When tantalum pentoxide(010) surface [Cmmm] (19.5 Å slab) is calculated with HSE06@PBE, the calculated VBM–CBM gap is 2.85 eV. Experimentally, bulk Ta2O5 (Amm2) has a band gap of 4.0 eV (powder, diffuse reflectance).
When Bi2In2Ni3(110) surface [C2/m] (7.9 Å slab) is calculated with DFT (PBEsol), the DOS within ~0.2 eV of EF is 0.601 states/eV per atom.
We ran WC on NaIn [Pm-3m] (remark: doubtful: it includes the strain energy of another functional's geometry) and found that its alloy formation energy referenced to the Im-3m phases of sodium and indium is -65.65 meV per atom.
When AlInSb2 [P-4m2] is calculated with DFT (PBEsol), the lattice constant a is 4.480 Å and the lattice parameter c is 6.334 Å.
When Cl replacing S (ClS) in BiSSbTe2 [R3m] (on 1 of 7 sublattice sites) is calculated with PBE+D3(BJ), the energy of substitution is 0.05 eV.
We ran DFT (PBEsol) on the (100) surface of Ga2AlP3 [I-4m2] (5.8 Å film) and found that its IP is 5.50 eV.
We ran DFT (PBEsol) on Ti replacing In (TiIn) (next to 4 Sb) in Al2AsIn2Sb3 [Pmm2] (doped with 25% titanium) (remark: doubtful: the moment doesn't fit the electron count, so bands are partly filled on this k-mesh) and found that its calculated occupied-unoccupied gap is 0.000 eV.
We ran PBE+D3(BJ) on Ga3Ge4Te4Tl [Cm] and found that its lattice constant a is 23.45 Å, its b is 4.121 Å, its lattice parameter c is 7.131 Å, its crystallographic density Dx is 5.880 g/cm³, its average nearest-neighbour interatomic distance is 2.549 Å and its lattice angle β of the conventional cell is 95.47 deg.